crystal	space group	system	method	result	measured
Y2Ni2SiTe	R3m, No. 160	(0001)-plane biaxial strain: -3%	PET-MAD-S 1.6 (machine-learned potential)	strain energy 15.16 meV/atom; average in-plane stress (tensile positive) -3.780 GPa	-
elpasolite (dipotassium sodium hexafluoroaluminate)	-	(110)-plane biaxial strain: +1%	PBE+D3	V/N 14.1 Å³ per atom	unstrained K2NaAlF6 (Fm-3m): volume 13.36 Å³/atom (diffraction)
NiO8Cl2	-	sheet, +1% biaxial strain in its plane	PBEsol	electron affinity (EA) 6.31 eV	-
Ta4CrC5	R-3m, No. 166	(10-10)-plane biaxial strain: -1.5%	PBEsol	cell parameter a 3.137 angstrom; unit-cell edge length c 36.66 angstrom; crystal density 13.50 g/cm^3; ⟨dNN⟩ 2.154 angstrom; smallest first-neighbour distance of carbon 2.078 angstrom; maximum distance from C to its first-shell neighbors 2.233 angstrom	-